We ran LDA on a sheet of ScSbSeTe2 (+4% biaxial strain in its plane) (remark: without LO-TO splitting) and found that its maximum zone-center phonon frequency (no LO-TO splitting) is 234 cm⁻¹.

When Mo1 Si4 W1 [P2] is calculated with PBEsol (remark: without LO-TO splitting), the maximum zone-center phonon frequency (no LO-TO splitting) is 451 cm⁻¹.

When Mo1 S2 Se2 W1 [P-6m2] is calculated with GFN1-xTB (tight binding) (remark: doubtful: it relaxed to a cell whose proportions differ from the given one's by over 8%; without LO-TO splitting), the maximum zone-center phonon frequency (no LO-TO splitting) is 398 cm⁻¹.

We ran r2SCAN+D4 on Cd2 S1 Se1 [P4/mmm] (remark: without LO-TO splitting) and found that its maximum zone-center phonon frequency (no LO-TO splitting) is 209 cm⁻¹.

When As1 Ni2 P1 [P-6m2] ((0001) plane strained biaxially by +1%) is calculated with PET-OMAD-S (machine-learned potential) (remark: without LO-TO splitting), the maximum zone-center phonon frequency (no LO-TO splitting) is 333 cm⁻¹.

We ran MACE-MPA-0 (machine-learned potential) on Ba2Au3Sc3O8 [R32] (remark: without LO-TO splitting) and found that its maximum zone-center phonon frequency (no LO-TO splitting) is 603 cm⁻¹.

When Sc2Se2Te [R3m] (-1.5% biaxial strain in the (0001) plane) is calculated with LDA (remark: without LO-TO splitting), the maximum zone-center phonon frequency (no LO-TO splitting) is 287 cm⁻¹.

We ran PBE+D3(BJ) on BiTeCl [P63mc] (+3% biaxial strain in the (0001) plane) (remark: without LO-TO splitting) and found that its maximum zone-center phonon frequency (no LO-TO splitting) is 183 cm⁻¹.

We ran r2SCAN on Br1 La1 S4 Sc2 [P4/mmm] (+4.5% shear, axes [001] and [100]) (remark: without LO-TO splitting) and found that its maximum zone-center phonon frequency (no LO-TO splitting) is 308 cm⁻¹.

When I1 O4 Tl1 [F-43m] is calculated with SevenNet-l3i5 (machine-learned potential) (remark: without LO-TO splitting), the maximum zone-center phonon frequency (no LO-TO splitting) is 800 cm⁻¹.

When Au2 Cd3 Ni3 [Pmmm] is calculated with PBE (remark: without LO-TO splitting), the maximum zone-center phonon frequency (no LO-TO splitting) is 189 cm⁻¹.

When Pd2GeSi [Pmma] is calculated with PET-OMat-S (machine-learned potential) (remark: without LO-TO splitting), the maximum zone-center phonon frequency (no LO-TO splitting) is 286 cm⁻¹.

When Mo1 Ta1 [Pm-3m] (+5.4% shear, axes [001] and [110]) is calculated with PET-OMat-S (machine-learned potential) (remark: without LO-TO splitting), the maximum zone-center phonon frequency (no LO-TO splitting) is 227 cm⁻¹.

When CuAu-ordered InGaSb2 [P-4m2] is calculated with PET-MAD-S 1.6 (machine-learned potential) (remark: without LO-TO splitting), the maximum zone-center phonon frequency (no LO-TO splitting) is 203 cm⁻¹.

As measured, O1 Zn1 (P63mc) has a highest zone-centre phonon of 552 cm⁻¹ (the silent B1 mode, at 10 K, by inelastic neutron scattering, on a single crystal). We ran Tersoff (force field) on O1 Zn1 (+3% biaxial strain in (0001), no Poisson relaxation) (remark: without LO-TO splitting) and found that its maximum zone-center phonon frequency (no LO-TO splitting) is 614 cm⁻¹.

When Al2 Ge2 Pd1 [P-3m1] is calculated with PET-OMat-S (machine-learned potential) (remark: without LO-TO splitting), the maximum zone-center phonon frequency (no LO-TO splitting) is 264 cm⁻¹.